DFT-HSE06 gives Fe$_4$PtPd$_3$ (#123) (remark: doubtful: it includes the strain energy of another functional's geometry) a ΔE$_f$ of -0.39 eV/atom. DFT-PBEsol gives MnBeSeTe (#156) a ΔE$_f$ of -0.21 eV/atom. SCAN+rVV10 gives ordered Zn$_{0.5}$Cd$_{0.5}$As$_4$ (#2) a calculated VBM–CBM gap of 0.00 eV. EAM (force field) gives Fe$_6$PtPd (#225) (uniaxially strained by +0.5% along [001]) a mean atomic volume of 12.3 Å³ per atom. DFT-PBEsol predicts that Pd$_2$Co$_3$In$_3$ (#189) has a magnetic moment per atom of 0.50 μB/atom. DFT-PBEsol predicts that FeCoPtNi (#47) has a magnetic moment per atom of 1.39 μB/atom. In the lab, FeCoPtNi (alloy, Fm-3m) shows a saturation moment per atom of 1.452 μB (50 K, isothermal magnetization). MACE-MPA-0 (machine-learned potential) predicts that Ru$_3$Zn (#44) has a shear modulus (VRH average) of 80.49 GPa, a Hill-averaged Young's modulus of 214.2 GPa, a polycrystalline Poisson's ratio ν (Hill average) of 0.330, a polycrystalline longitudinal sound velocity of 5.386 km s⁻¹, a transverse wave speed c$_T$ in a polycrystalline solid of 2.711 km s⁻¹ and a Debye temperature from elastic wave velocities of 375.8 K. DFT-HSE06 gives Zr$_6$FeCu$_5$ (#71) a calculated VBM–CBM gap of 0.00 eV. DFT-PBEsol gives ytterbium(II) bromide (#58) a bulk modulus B of 24 GPa. DFT-PBEsol gives Co$_3$Pd$_2$ (#164) (remark: doubtful) a magneto-crystalline anisotropy energy per atom (positive values indicate an easy axis) of 0.052 meV per atom and an E$_{MCA}$/V (easy axis positive) of 0.684 MJ/m³. DFT-PBEsol predicts that MoSb$_2$ (#58) (at the lattice parameters of CrSb$_2$) has a mean NN distance of 2.645 Å and an average distance from the Mo site to its 6 nearest neighbors of 2.651 Å. HSE06+D3(BJ) gives C$_{24}$H$_{18}$NPS (#2) (pressure: 1 GPa) a calculated E$_g$ (direct) of 3.648 eV and a direction-averaged hole mass m$_h$ (harmonic mean) of 3.893 m₀. DFT-PBEsol gives CoPt6Pd5 (Cmmm) a magnetic moment per atom of 0.38 μB/atom. DFT-HSE06 predicts that TaFe$_4$Au (#216) has a density of states within about 0.2 eV of the Fermi energy of 0.238 states/eV per atom, a degree of spin polarisation around E$_F$ of 5.79 % and a largest local magnetic moment (spin contribution) of 3.027 Bohr magnetons. PET-OMAD-S (machine-learned potential) predicts that Zr$_2$Pd$_2$InBi (#122) has a bulk modulus B of 112 GPa. DFT-r2SCAN gives ordered Mn$_8$Sn$_{0.5}$Ge$_{0.5}$ (#12) (uniaxially strained by +2.4% along [010]) an a-axis lattice constant of 8.309 Å, a b of 7.737 Å, a lattice parameter c of 6.959 Å, a calculated density of 8.741 g/cm^3, a mean NN distance of 2.329 Å and a minimum first-shell coordination distance d$_{min}$ of Ge of 2.558 Å.